First-principles data

- Ta2MoPd (P4/mmm): r²SCAN volume 17 Å³ per atom
- gamma-InSe (R3m), -1% uniaxial strain along [1-100]: r2SCAN+D3(BJ) volume 29 Å³ per atom
- BaPb3O4 (I4mm), +0.75% uniaxial strain along [100]: SevenNet-0 (machine-learned potential) volume 21 Å³ per atom
- LaScNi4In2 (P-6m2): GAM volume 18 Å³ per atom
- 15R-ZnS (R3m), +0.8% biaxial strain in the (0001) plane: PET-OMAD-S (machine-learned potential) volume 19 Å³ per atom [experiment: unstrained ZnS (15-layer polytype, R3m): volume = 19.85 Å³/atom (diffraction)]
- CdHg2SnTe4 (I-4): SG4 volume 37 Å³ per atom
- NaSbS2 (C2/c): GGA-PBEsol volume 23 Å³ per atom [experiment: NaSbS2 (P-1): volume = 23.95 Å³/atom (diffraction)]
- Si5C3 (I-42m), +3% uniaxial strain along [001]: Tersoff (force field) volume 13 Å³ per atom
- Li2AcBS4 (I-42m): PET-OMat-S+D3(BJ) (machine-learned potential) volume 18 Å³ per atom
- Ag4Zn2Ge (Cmmm): HSE03 volume 18 Å³ per atom
- Rb2Ra2S2O (Cm): r2SCAN+D4 volume 38 Å³ per atom
- CsNaTe (P-6m2): vdW-DF-cx volume 42 Å³ per atom
- Ti2VMo2 (R-3m): GGA-PBEsol volume 15 Å³ per atom
- Y2S2Te (Immm): LDA volume 28 Å³ per atom
- Cu2SnTe3 (Imm2), +3% biaxial strain in the (010) plane: GGA-PBEsol volume 29 Å³ per atom
- Ti7Au (P4/mmm): GGA-PBEsol volume 17 Å³ per atom